Computed values

compound  space group  case  expt.  theory  remark  result
KNbO3  P4mm  +1% biaxial strain in the (110) plane  unstrained KNbO3 (P4mm): volume 12.98 Å³/atom (diffraction)  PET-OMAD-S+D3(BJ) (machine-learned potential)  -  cell volume per atom 13 Å³/atom
Ta$_3$Co$_4$Ge$_4$  Immm  constrained to the Zr$_3$Co$_4$Ge$_4$ lattice  -  r2SCAN meta-GGA  -  calculated band-gap energy 0.0 eV
Hf$_2$WSe$_3$Te$_3$  P3m1  -  -  r2SCAN meta-GGA  -  calculated band-gap energy 0.0 eV
Ge$_9$Si$_2$C  P3m1  -  -  MACE-MPA-0 (machine-learned potential)  -  cell volume per atom 21 Å³/atom
Fe3GaTl2  P4/mmm  -  -  HSE06 hybrid DFT  -  largest single-site spin moment (m$_{max}$) 3.026 Bohr magnetons
SnPt2STe4Se  Cm  -  -  HSE06+D3(BJ)  -  D(E) averaged from about 0.2 eV below to about 0.2 eV above E$_F$ 0.097 states/eV per atom
MgHg$_2$S$_2$Se  C2  -  -  rev-vdW-DF2  -  cell volume per atom 24 Å³/atom
BePbN$_2$  I-42d  -  -  r2SCAN meta-GGA  -  bulk modulus K 145 GPa
La2AgPb  Fm-3m  -  -  optB86b-vdW  -  cell volume per atom 29 Å³/atom
Y$_4$CuSeS$_2$  P2/m  -  -  TM  -  calculated band-gap energy 0.0 eV
anti-K2NiF4-type Ca$_4$Bi$_2$O  -  -  -  HSE06 hybrid DFT  -  calculated minimum vertical band gap 1.813 eV
Co$_9$ZnGa$_2$  P4/mmm  -4.5% (001) biaxial strain, out-of-plane dimension fixed  -  DFT (PBEsol)  -  average distance from each atom to its closest neighbor 2.387 Å; shortest Ga–neighbor distance in the first coordination shell 2.387 Å; first-shell Ga bond distance (max.) 2.450 Å
ordered Hf$_{0.75}$Ti$_{0.25}$O$_2$  R-3m  under 15 GPa  -  r2SCAN meta-GGA  -  harmonic mean of the directional hole effective masses 0.737 m_e
Ag$_5$Mg$_3$  C2/m  -  -  HSE06 hybrid DFT  -  enthalpy of formation -0.2 eV atom⁻¹
ordered Cd$_{0.75}$Hg$_{0.25}$Te  R3m  -  -  PET-OMAD-S (machine-learned potential)  -  cell volume per atom 34 Å³/atom
KTlO  C2/m  -  -  HSE12s  -  calculated band-gap energy 1.8 eV
Hg$_3$PbTe$_4$  P-43m  -  -  DFT (PBEsol)  -  cell volume per atom 38 Å³/atom
Sb$_3$S$_3$O  P6$_3$/m  -  -  DFT-LDA  -  enthalpy of formation -0.5 eV atom⁻¹
Ga$_6$TeSe$_2$S$_3$  P3m1  uniaxial [1-100] strain of +1%  -  HSE06+D3  -  calculated minimum vertical band gap 0.799 eV; ΔE vs. the undeformed cell 0.473 meV atom⁻¹; σ$_{uniaxial}$ (tensile > 0) 0.927 GPa
CrIr$_5$  P-62m  -  -  WC  -  D(E) averaged from about 0.2 eV below to about 0.2 eV above E$_F$ 0.825 states/eV per atom
TiPt$_9$Cu$_2$  I4/mmm  I4/mmm ordered phase, 67% dissimilar pairs  -  r2SCAN meta-GGA  -  cell volume per atom 15 Å³/atom
PbSnTeSe  Pmm2  -  -  optB88-vdW  doubtful: the gap is so narrow that the bands may be crossed or inverted  calculated minimum vertical band gap 0.020 eV
CdHfF6  R-3  -  -  r²SCAN0  -  calculated minimum vertical band gap 9.742 eV
Al$_5$InP$_2$As$_4$  P3m1  uniaxial [1-100] strain of +2%  -  r2SCAN meta-GGA  -  electron band mass 0.34 m_e
C14H16Cl2N2O6  P-1  -2.4% biaxial strain in the (100) plane  unstrained C14H16Cl2N2O6 (P-1): volume 9.91 Å³/atom (180 K, diffraction)  r²SCAN+D4  -  cell volume per atom 9 Å³/atom
PbS  Cmcm  -  -  mBEEF  -  median energy of optical excitations 3.566 eV
Ga$_3$AsSeS$_2$  Cm  -  -  r²SCAN+rVV10  -  cell volume per atom 23 Å³/atom
Ba$_2$La$_2$O$_5$  P4/mmm  -  -  MACE-MPA-0 (machine-learned potential)  -  lowest optical phonon frequency at Γ (imaginary shown as negative) -138.1 cm⁻¹
Cs$_2$Sn$_2$O$_5$  C2/m  -  -  MACE-MPA-0 (machine-learned potential)  without LO-TO splitting  highest optical phonon frequency at Γ 697 cm⁻¹
Ti2Mo2SSe7  P3m1  -  -  SCAN  doubtful: it includes the strain energy of another functional's geometry  enthalpy of formation -0.9 eV atom⁻¹
Ta3Sb2  R-3m  -  -  DFT-LDA  -  D(E) averaged from about 0.2 eV below to about 0.2 eV above E$_F$ 0.601 states/eV per atom
Ag$_3$SO$_3$F$_3$  R3  -  -  r2SCAN meta-GGA  -  electron band mass 0.78 m_e